Simulation summary

DFT (LDA) gives PtAg intermetallic in R-3m, #166 (constrained to the PtCu lattice) a density of states within about 0.2 eV of the Fermi level of 0.381 states/eV per atom and a mean Fermi velocity of 8.348 10⁵ m/s.
optB88-vdW predicts that lithium scandium sulfide (LiScS2) in R-3m, #166 (at 4 gigapascals) has a mean electron mass of 0.52 electron masses.
PET-MAD-S 1.6 (machine-learned potential) gives TiWRuAl intermetallic in F-43m, #216 a volume of 14.8 Å³ per atom.
DFT (PBEsol) gives AlB2-type ScB2 in P6/mmm an elastic constant C33 of 381.9 GPa, an elastic constant C44 of 195.3 GPa, a Poisson's ratio (Hill average) of 0.123, a longitudinal speed of sound in a polycrystal of 11.21 km/s, a transverse speed of sound in a polycrystal of 7.351 km/s and an elastic Debye temperature of 1118 K. In the lab, it shows a Debye temperature of 790 K (calorimetric).
DFT (PBEsol) gives rock-salt CaS in Fm-3m (+2% uniaxial strain along [001]) a volume of 22.6 Å³ per atom. In experiments on unstrained CaS (Fm-3m), the volume is 23.03 Å³/atom (diffraction).
PBE+D3(BJ) predicts that cubic Br3CaCs has a volume of 36.7 Å³ per atom.
DFT (PBEsol) gives rock-salt CdO a density of 8.178 g/cm³, a mean distance to the nearest neighbour of 2.354 Å, a lattice constant a of 4.707 Å and a mean distance from the Cd site to its 6 nearest neighbours of 2.354 Å. Experiment gives it a density of 8.2386 g/cm³ (monteponite, X-ray) and a = 4.695 Å (298 K).
PET-OMat-S (machine-learned potential) gives rock-salt BaS in Fm-3m, #225 (-0.75% (111) biaxial strain) an energy relative to the unstrained cell of 0.814 meV/atom and a mean in-plane stress, positive in tension of -0.522 GPa.
GW (G₀W₀@PBE) predicts that AlH3 in R-3c (at 4.5 GPa) has a computed smallest direct gap of 5.117 eV. Experiment gives AlH3 (R-3c) at ambient pressure an optical gap of 3.72 eV (powder, UV-vis diffuse reflectance absorption edge).
WC gives AgAl intermetallic in I41/amd, #141 a computed band gap of 0.00 eV.
RPBE gives ordered Cd0.5Zn0.5S in P-4m2, #115 ((001) biaxial strain, ε∥ = +2.4%, ε⊥ = 0) an energy relative to the unstrained cell of 9.145 meV/atom and a mean in-plane stress, positive in tension of 2.526 GPa.
DFT (LDA) predicts that lanthanum lead telluride (LaPbTe2) in P4/mmm, #123 has a volume of 32.6 Å³ per atom.
DFT (r2SCAN) predicts that B2 AgMg (+4.5% (001) biaxial strain) (remark: doubtful: the k-mesh, or the interpolation on it, may be too coarse; without LO-TO splitting) has a top optical phonon of 190 cm⁻¹.
hybrid DFT (HSE06) predicts that cubic BAs in F-43m (at 5 GPa) has a computed smallest direct gap of 4.184 eV. As measured, BAs (F-43m) at ambient pressure has a smallest direct gap of 4.12 eV (298 K, ellipsometry).
DFT (PBEsol) predicts that antifluorite Mg2Si (-1.5% (001) biaxial strain) has an energy relative to the unstrained cell of 4.067 meV/atom and a mean in-plane stress, positive in tension of -2.108 GPa.
DFT (PBE) predicts that ordered AlP0.5As0.5 in P3m1, #156 ((11-20) biaxial strain, ε∥ = +2.4%, ε⊥ = 0) has a mean electron mass of 0.33 electron masses.
DFT (PBE) gives Na8OS3 in Pm-3m, #221 a volume of 21.3 Å³ per atom.
rSCAN gives hexagonal La2O2S (at 16 gigapascals) (remark: doubtful) a mean electron mass of 0.92 electron masses.
DFT (PBEsol) predicts that 1T-PtTe2 has an elastic Debye temperature of 223.9 K.
DFT (LDA) gives AlB2N2P in I-4m2, #119 (-1.2% (001) biaxial strain) a volume of 9.0 Å³ per atom.
PET-OMAD-S (machine-learned potential) gives rock-salt InN a shear modulus (Hill average) of 99.70 GPa, a Young's modulus (Hill average) of 250.7 GPa, an elastic constant C11 of 270.6 GPa, an elastic constant C12 of 122.7 GPa, an elastic constant C44 of 121.8 GPa and a Poisson's ratio (Hill average) of 0.257.
DFT (LDA) predicts that rhombohedral N3Na has a volume of 13.3 Å³ per atom.
DFT (PBEsol) gives Heusler AlCu2Ti a lattice constant a of 5.960 Å, a density of 6.335 g/cm³ and a mean distance to the nearest neighbour of 2.581 Å. In the lab, AlCu2Ti (Fm-3m) shows a = 6.024 Å (diffraction).
DFT (PBEsol) gives cadmium sulfide (CdS) in P63mc, #186 a density of 4.835 g/cm³, a mean distance to the nearest neighbour of 2.525 Å, a lattice constant a of 4.127 Å, a lattice constant c of 13.46 Å and a mean distance from the Cd site to its 4 nearest neighbours of 2.526 Å. In the lab, CdS (greenockite, hexagonal, P63mc) shows a density of 4.82 g/cm³.
GLLB-SC predicts that potassium sodium copper oxide (KNa2CuO2) in I4mm, #107 has a computed band gap of 4.13 eV.
DFT (r2SCAN) gives osmium phosphide (OsP2) in Immm, #71 an energy of formation of -0.08 eV per atom. In experiments on OsP2 (Pnnm), the formation enthalpy is -31.5 kcal/mol, or -0.455 eV/atom (298 K).
DFT (LDA) gives L12 Ir3Zr (+3% (001) biaxial strain) a density of states within about 0.2 eV of the Fermi level of 0.678 states/eV per atom, a mean Fermi velocity of 5.346 10⁵ m/s, an energy relative to the unstrained cell of 35.14 meV/atom and a mean in-plane stress, positive in tension of 12.39 GPa.
DFT (r2SCAN) gives B2 LaMg a density of states within about 0.2 eV of the Fermi level of 1.012 states/eV per atom, a mean Fermi velocity of 3.497 10⁵ m/s, a Drude plasma energy (mean over directions) of 3.559 eV and a resistivity times mean free path, ρλ (mean over directions) of 16.10 10⁻¹⁶ Ω m².
DFT (r2SCAN) predicts that CaGaHSi in P3m1, #156 (+3% (0001) biaxial strain) has an energy relative to the unstrained cell of 17.36 meV/atom and a mean in-plane stress, positive in tension of 5.168 GPa.
PET-OMAD-S (machine-learned potential) gives NbRu2Al intermetallic in Fm-3m, #225 a shear modulus (Hill average) of 125.8 GPa, a Young's modulus (Hill average) of 319.1 GPa, an elastic constant C11 of 402.4 GPa, an elastic constant C12 of 143.5 GPa, an elastic constant C44 of 123.4 GPa and a Poisson's ratio (Hill average) of 0.269.
DFT (PBEsol) gives Ta2Ag intermetallic in P-3m1, #164 an elastic constant C13 of 96.58 GPa, an elastic constant C33 of 439.5 GPa, an elastic constant C44 of 31.24 GPa, a Drude plasma energy (mean over directions) of 6.162 eV, a Drude plasma energy (in the basal plane) of 4.418 eV and a Drude plasma energy (along c) of 8.652 eV.
PET-OMAD-S (machine-learned potential) gives titanium platinum silicide (TiPtSi) in F-43m, #216 a longitudinal speed of sound in a polycrystal of 5.470 km/s, a transverse speed of sound in a polycrystal of 2.750 km/s and an elastic Debye temperature of 359.9 K.